First-principles data

Q: What does r2SCAN+D4 give for a two-dimensional crystal of gallium(II) sulfide (GaS) [R3̄m] (2-layer)?
A: The calculated band gap is 2.5 eV.
As measured, GaS (3-layer polytype, R-3m) has a band gap of 2.55 eV (film, room-temperature photoluminescence).

Task: estimate the PBE+U result for BaO₆SrTiZr [Pmmm].
Answer: mean electron mass 0.61 electron masses

Q: What does DFT (PBE) give for the (112̄0) face of BInNP [R3m] (d_slab = 5.1 Å)?
A: The work function is 4.9 eV.

Q: What does DFT (r2SCAN) give for the (010) surface of TaNbP2 [Pc] (4.7 Å film)?
A: The work function is 4.6 eV.